Within DFT (PBEsol), AgGaSTe (space group Cc, monoclinic) is found to have a hole mass (harmonic mean over directions) of 0.168 m_e, a shear modulus (Hill average) of 19.58 GPa, a Young's modulus (Hill average) of 52.83 GPa, a Poisson's ratio (Hill average) of 0.349 and a longitudinal speed of sound in a polycrystal of 3.887 km/s.
Hf2VAuC (space group P4/mmm, tetragonal) was studied in r2SCAN meta-GGA (remark: doubtful: two programs disagree under PBEsol), where its largest spin moment on one atom equals 1.296 μB.
Experimentally, Y2C (R-3m) has a work function of 2.9 eV (polycrystal, photoelectron spectroscopy). a (11-20)-oriented Y2C electride surface (space group R-3m, rhombohedral) (5.3 Å film) was studied in HSE06 hybrid DFT, where its work function equals 3.0 eV.
a (100)-oriented UOSe surface (space group P4/nmm, tetragonal) (5.7 Å film) was studied in PBEsol+SOC, where its largest spin moment on one atom equals 1.799 μB and its largest orbital moment on one atom, in size equals 2.866 μB.
Within r2SCAN meta-GGA, the neutral N vacancy (V_{N}) (next to 1 Ga and 5 Sc) in Sc3GaN4 (space group Cmmm, orthorhombic) (32-atom cell, from the pure elements) is found to have a formation energy of 4.0 eV.
A neutral C vacancy (site 3 of 3) in Hf3Ti2C5 (space group Immm) (30-atom cell) was studied in r2SCAN+SOC, where its density of states within about 0.4 eV of the Fermi level equals 0.167 states/eV per atom.
Within r2SCAN meta-GGA, an I substitutional on S (I_{S}) in galena (PbS) (1 in 16) (remark: doubtful) is found to have a substitution energy of 1.1 eV.
Mg4FeRh5 (space group P4/mmm, tetragonal) was studied in MACE-MPA-0 (machine-learned potential), where its formation energy equals -0.4 eV/atom.
Within HSE06 hybrid DFT, a (001)-oriented Cs2IrOCl5 surface (space group Cmcm, orthorhombic) (12.9 Å film) is found to have an electron affinity of 4.6 eV.
Within vdW-DF-cx, Mn2IrO4 (space group Cmmm, orthorhombic) is found to have a formation energy of -1.3 eV/atom.
A free-standing 2D crystal of HfSn2S6 (space group P-31m, trigonal) (2 layers) was studied in HSE06+D3, where its cleavage energy equals 0.2 J/m2.
Within GLLB-SC, SrPb2Se3 (space group Immm, orthorhombic) (remark: doubtful) is found to have an electron effective mass of 0.24 m_e.
Within MACE-MPA-0 (machine-learned potential), the (101) surface of Sr2YCu3O6 (space group P4/mmm) (7.1 Å film) is found to have a surface energy of 0.8 J/m2.
Within PET-OMat-S (machine-learned potential), Sr4FeCo3N8 (space group Cm, monoclinic) is found to have a volume of 14 Å³/atom.
Within GW (G0W0@HSE06), Cu2ZnSnS4 (space group P-42c, tetragonal) is found to have a calculated widest gap near the Fermi level of 1.048 eV and a calculated gap between filled and empty levels of 1.048 eV.
Within r2SCAN meta-GGA, a (100) surface slab of SrMg2Ir2 (about 11 Å thick (on the ordered crystal's own axes), with Co for the outermost Ir) is found to have a density of states within about 0.2 eV of the Fermi level of 0.520 states/eV per atom, a spin polarisation near the Fermi level of -13.67 % and a largest spin moment on one atom of 1.831 μB.
Ga5Sb2AsSe3 (space group Pmm2, orthorhombic) was studied in HSE06 hybrid DFT, where its bulk modulus equals 39 GPa.
a (110)-oriented Ru3RhAl4 surface (space group P4/mmm, tetragonal) (8.4 Å film) was studied in HSE06 hybrid DFT (remark: doubtful: it includes the strain energy of another functional's geometry), where its surface energy equals 2.5 J/m2.
Within DFT (PBEsol), a (11-20)-oriented SrNiTeO6 surface (space group P312, trigonal) (10.0 Å film) (remark: doubtful: the cells may be in different spin or electronic states, so their differences needn't come from the stated change) is found to have a surface energy of 1.4 J/m2.
Within DFT (PBEsol), FePd2Cu (space group P4/mmm, tetragonal) is found to have a formation energy of -0.1 eV/atom.
Within DFT-LDA, Ir3Co (space group Pmmm, orthorhombic) is found to have a density of states within about 0.4 eV of the Fermi level of 1.174 states/eV per atom, a spin polarisation near the Fermi level of -5.04 % and a largest spin moment on one atom of 0.970 μB.
A (0001) surface slab of Ta2WCo9 (about 12 Å thick ({111} on the underlying cubic axes), with Ir for the outermost Co) was studied in DFT (PBEsol), where its work function equals 5.2 eV.
A Ti substitutional on Nb (Ti_{Nb}) in CsNbCl6 (space group R-3m, rhombohedral) (1 in 4) was studied in HSE06 hybrid DFT (remark: doubtful: it includes the strain energy of another functional's geometry), where its substitution energy equals 1.2 eV.
Hf2Co3Ge (space group P6_3/mmc, hexagonal) was studied in r2SCAN meta-GGA, where its lattice constant a equals 4.993 Å, its lattice constant c equals 7.635 Å, its density equals 12.22 g/cm³, its mean distance to the nearest neighbour equals 2.531 Å and its shortest distance between two atoms equals 2.415 Å.
A Ge substitutional on Al (Ge_{Al}) (site 4 of 4) in Ga4Al4AsSb7 (space group Cm, monoclinic) (1 in 12) was studied in PET-OMat-S (machine-learned potential), where its substitution energy equals 0.9 eV.
A S substitutional on P (S_{P}) in B1 YP (1 in 16) was studied in HSE06 hybrid DFT (remark: doubtful: it includes the strain energy of another functional's geometry), where its substitution energy equals -1.6 eV.
NaReF6 (space group Fm-3m, cubic) was studied in SevenNet-0 (machine-learned potential) (remark: without LO-TO splitting), where its highest zone-center phonon equals 634 cm-1.
Na2HfI6 (space group R-3, rhombohedral) was studied in GW (G0W0@r2SCAN), where its calculated band gap equals 4.1 eV.
The (010) surface of SnGeSeTe (space group Cc) (8.4 Å film) was studied in HSE06 hybrid DFT, where its ionization potential equals 4.9 eV.
Cd5ZnS4Se2 (space group Pmm2, orthorhombic) was studied in r2SCAN meta-GGA, where its volume equals 25 Å³/atom.
A (110) film of TiPt2Al (about 8 Å thick) was studied in HSE12s, where its density of states within about 0.2 eV of the Fermi level equals 0.478 states/eV per atom.
FeCu3O6 (space group Cmmm, orthorhombic) was studied in HSE12s (remark: not the ground state), where its density of states within about 0.4 eV of the Fermi level equals 0.084 states/eV per atom, its spin polarisation near the Fermi level equals 99.77 % and its largest spin moment on one atom equals 3.680 μB.